Calculations on tetragonal O9PbSn3Sr2 (space group #123) (external pressure of 4.5 GPa) with r2SCAN yield a volume of 13.2 Å³ per atom.
Calculations on a nanosheet of PtS2Se2Zr (uniaxially strained by +4.5% along a shortest lattice vector, transverse dimensions unchanged) with HSE06@PBE yield a computed smallest direct gap of 1.786 eV.
Measurements on unstrained AlB2 (AlB2 type, P6/mmm) find a = 3.009, c = 3.262 Å. Measurements on unstrained AlB2 (hexagonal, P6/mmm) find a density of 3.17 g/cm³ (X-ray density). With PBEsol, we obtain for hexagonal AlB2 (space group #191) ((0001)-plane biaxial strain: -1.5%) a lattice constant a of 2.956 Å, a lattice constant c of 3.256 Å, a density of 3.275 g/cm³, a mean distance to the nearest neighbour of 1.924 Å, a shortest distance from Al to its first shell of neighbours of 2.359 Å and a longest distance from Al to its first shell of neighbours of 2.359 Å.
Calculations on BaO (space group P4/nmm) (on the lattice of PbO) with PBE+D3(BJ) yield a mean distance to the nearest neighbour of 2.393 Å and a mean distance from the Ba site to its 4 nearest neighbours of 2.393 Å.
With PBEsol, we obtain for orthorhombic HfO4Sn (space group #65) a lowest optical phonon at the zone centre (negative if imaginary) of 119.2 cm⁻¹, a mean electronic relative permittivity of 4.523 and a long-wavelength refractive index (mean over directions) of 2.127.
Calculations on orthorhombic CdMg6Se8Zn (space group #65) ((100)-plane biaxial strain: -1%) with LDA yield a computed smallest direct gap of 0.291 eV.
Calculations on triclinic GeO6SiSn (space group #1) ((001)-plane biaxial strain: -3%) with r2SCAN yield a lattice constant a of 4.735 Å, a lattice constant b of 5.029 Å, a lattice constant c of 5.835 Å, a density of 4.243 g/cm³, a mean distance to the nearest neighbour of 1.695 Å and a shortest distance from Ge to its first shell of neighbours of 1.730 Å.
Calculations on rhombohedral Hf3N8Si3 (space group #146) with PET-OMat-S+D3(BJ) (machine-learned potential) yield a formation energy of -1.32 eV per atom.
With PBEsol, we obtain for monoclinic GaN4ScY2 (space group #8) a hole mass (harmonic mean over directions) of 0.588 m_e.
With MACE-MPA-0 (machine-learned potential), we obtain for cubic Ca2InNd (space group #225) a lowest optical phonon at the zone centre (negative if imaginary) of 60.94 cm⁻¹.
With PBEsol, we obtain for tetragonal ordered Sc0.5In0.5N (space group #123) (+2% axial strain in the [001] direction) a mean transverse strain of -0.512 %.
Measurements on In2Se4Zn (I-4) find a volume of 26.60 Å³/atom (diffraction). Calculations on orthorhombic In2Se4Zn (space group #39) with PET-MAD-S 1.6 (machine-learned potential) yield a volume of 27.4 Å³ per atom.